{"formula": "BaMg2RhH8", "sg": "Pmmm", "xc": "r²SCAN+rVV10", "average volume per atom [Å³ per atom]": 11.2}
{"formula": "Na3AgSn", "sg": "R3m", "xc": "r²SCAN+rVV10", "average volume per atom [Å³ per atom]": 23.5}
{"formula": "Tc2FeP4", "sg": "Cm", "xc": "r²SCAN", "average volume per atom [Å³ per atom]": 13.7}
{"formula": "Y3Zr2Sn3Si", "sg": "P63/mcm", "xc": "r²SCAN", "average volume per atom [Å³ per atom]": 24.2}
{"formula": "K3SrNiGe", "sg": "P4/nmm", "xc": "r²SCAN", "average volume per atom [Å³ per atom]": 46.5}
{"formula": "BaB2S4", "sg": "P4/nbm", "xc": "r²SCAN+rVV10", "average volume per atom [Å³ per atom]": 21.1, "experimental value": "BaB2S4 (Cc): volume 20.99 Å³/atom (diffraction)"}
{"formula": "Sr2AgPBr2", "sg": "P63/mmc", "xc": "r²SCAN", "average volume per atom [Å³ per atom]": 30.7}
{"formula": "BaTeS2", "sg": "P-421m", "xc": "r²SCAN+rVV10", "average volume per atom [Å³ per atom]": 26.9}